Computed values

SevenNet-l3i5 (machine-learned potential) run on Cr3Fe3Ir2 (P-6m2, hexagonal) finished: formation energy = -0.14 eV per atom
SCAN run on LiNa2S3 (Amm2, orthorhombic) (remark: doubtful: it includes the strain energy of another functional's geometry) finished: formation energy = -1.01 eV per atom
PBE run on Sc6NiTe2 (P-62m) (remark: doubtful: it includes the strain energy of another functional's geometry) finished: formation energy = -0.68 eV per atom
PBEsol run on lithium zinc phosphate (Pnma, orthorhombic) finished: formation energy = -2.19 eV per atom
LDA run on MoS4Sn (P-6m2, hexagonal) finished: formation energy = -0.56 eV per atom
MACE-MPA-0 (machine-learned potential) run on AgNi (P6_3/mmc, hexagonal) finished: formation energy = 0.29 eV per atom
PBE run on Ga8NiY2 (P4/mmm, tetragonal) finished: formation energy = -0.49 eV per atom
PBEsol run on NaSbTe2 (R-3m, rhombohedral) finished: formation energy = -0.44 eV per atom
PBEsol run on S4SnW (I-4, tetragonal) finished: formation energy = -0.42 eV per atom
PBE run on CdHg2S8Zn5 (Pm, monoclinic) (remark: doubtful: it includes the strain energy of another functional's geometry) finished: formation energy = -0.56 eV per atom
MACE-MPA-0+D3(BJ) (machine-learned potential) run on hafnium titanate (P-4m2, tetragonal) finished: formation energy = -3.39 eV per atom [expt.: HfTiO4 (orthorhombic alpha-PbO2 type, disordered, Pbcn): formation enthalpy -2034 kJ/mol (powder, 298 K, oxide-melt solution calorimetry with tabulated oxide enthalpies)]
PBE+rVV10L run on ReTa2WZr2 (C2/m, monoclinic) (remark: doubtful: it includes the strain energy of another functional's geometry) finished: formation energy = -0.21 eV per atom
LDA run on Ge2SSeSn2 (P4mm, tetragonal) finished: formation energy = -0.08 eV per atom
TPSS run on CGe2Si2Sn (Imm2, orthorhombic) finished: formation energy = 0.35 eV per atom
PBEsol run on Ga3InP2Sb2 (R3m, rhombohedral) (remark: doubtful: it includes the strain energy of another functional's geometry) finished: formation energy = -0.17 eV per atom
PET-OMat-S (machine-learned potential) run on TaNbCN (R3m) finished: formation energy = -0.83 eV per atom